## half-Heusler ThRhSb, (110) face, 7.0 Å slab
TASK results
ionization potential: 2.90 eV

## rhombohedral Cu2SnCl6 [R-3, #148], 2D slab, 2-layer stack
MGGAC results
remark: doubtful: the run may have ended in a false, metastable or unconverged electronic or spin state
ionization potential: 5.98 eV

## tetragonal GeSi3 [I-42d, #122], (110) face, hydrogen-terminated film, 7.8 Å thick
LAK results
ionization potential: 4.91 eV

## monoclinic MgCd4Se5 [Cm, #8], (010) face, 8.6 Å slab
DFT-r2SCAN results
ionization potential: 6.12 eV

## orthorhombic MgZnS2 [Pnma, #62], (001) face, 20.6 Å slab
DFT-PBEsol results
ionization potential: 5.81 eV

## Sr5CaO6 [C2/m], (010) surface, 10.8 Å film
DFT-PBEsol results
ionization potential: 3.11 eV

## hexagonal K3Bi [P63/mmc], (0001) surface, 21.7 Å film
DFT-r2SCAN results
ionization potential: 2.39 eV

## SrTeO4 [P2/c], (010) surface, 12.1 Å film
PBEsol+D3 results
ionization potential: 5.38 eV

## RbCuO2 [Cmcm], (100) surface, 9.7 Å film
vdW-DF3-opt2 results
ionization potential: 3.61 eV

## rhombohedral LaZnPS [R-3m, #166], (11-20) face, 8.6 Å slab
HISS results
ionization potential: 4.92 eV

## rhombohedral SrTiO3 [R-3, #148], (10-11) face, 13.3 Å slab
PBEsol+U results
ionization potential: 4.39 eV
measured: SrTiO3 (cubic perovskite, Pm-3m): ionisation energy 7.5 eV ((001) face, photoelectron spectroscopy)

## trigonal In4NP3 [P3m1, #156], (11-20) face, 10.0 Å slab
BEEF-vdW results
ionization potential: 5.44 eV

## triclinic RbSb2Se4 [P-1, #2], (001) face, 9.3 Å slab
optPBE-vdW results
ionization potential: 5.25 eV

## trigonal Ca2SnTe3 [P-3m1, #164], (11-20) face, 11.1 Å slab
DFT-PBEsol results
ionization potential: 4.06 eV

## orthorhombic Sc2S3 [Fddd, #70], (010) face, 5.1 Å slab
DFT-PBEsol results
ionization potential: 5.74 eV

## monoclinic Ca2WO5 [C2, #5], (001) face, 5.4 Å slab
HSEsol results
ionization potential: 6.15 eV

## PdCl2, neutral V_Pd defect in a sheet, cell size N_atoms = 36
TASK results
ionization potential: 6.79 eV

## hexagonal LaYO3 [P6/mmm, #191], (10-11) face, 12.1 Å slab
DFT-HSE06 results
ionization potential: 4.76 eV

## monoclinic Pb2CdSeTe2 [C2/m, #12], (100) face, 13.0 Å slab
DFT (LDA) results
ionization potential: 4.84 eV

## trigonal Mg2Al2S3Te2 [P-3m1, #164], 2D slab, 2-layer stack
SCAN+rVV10 results
ionization potential: 5.50 eV

## monoclinic K2Sn3Te5 [C2/m, #12], (100) face, 20.4 Å slab
SCAN results
ionization potential: 4.02 eV

## tetragonal K2MgH4 [I4/mmm, #139], (001) face, 13.4 Å slab
r2SCAN+rVV10 results
ionization potential: 3.83 eV

## orthorhombic At [Cmce, #64], 2D slab, 4-layer stack
r2SCAN+D3(BJ)-ATM results
ionization potential: 5.82 eV

## orthorhombic BiFeO3, (001) face, 5.4 Å slab
DFT-HSE06 results
remark: not the ground state
ionization potential: 4.97 eV

## Pb2CdO2I2 [C2/m], sheet, 2 layers
DFT (LDA) results
ionization potential: 5.81 eV

## AgNi2GaF8 [Cmmm], (100) surface, 10.0 Å film
HISS results
ionization potential: 7.59 eV

## monoclinic Hf2ZrTiS8 [Pm, #6], 2D slab, 2-layer stack
HSE06+D3 results
ionization potential: 6.82 eV

## monoclinic ScSe2 [C2/m, #12], (001) face, 20.9 Å slab
HISS results
ionization potential: 5.84 eV

## hexagonal MoTe2 [P-6m2, #187], 2D slab, 1L nanosheet
DFT (LDA) results
ionization potential: 5.18 eV
measured: MoTe2 (P63/mmc): ionisation energy 4.9 eV ((0001) face, photoemission)

## tetragonal LaInOSe2 [P4/nmm, #129], (100) face, 6.1 Å slab
HLE17 results
ionization potential: 5.45 eV

## orthorhombic VOF [Pnma, #62], (100) face, 10.5 Å slab
DFT-HSE06 results
ionization potential: 6.18 eV

## ScAlO3, (010)-oriented film, thickness t ≈ 8 Å (ordered-cell indices), Y substitution at the outermost Sc sites
DFT-PBEsol results
ionization potential: 4.85 eV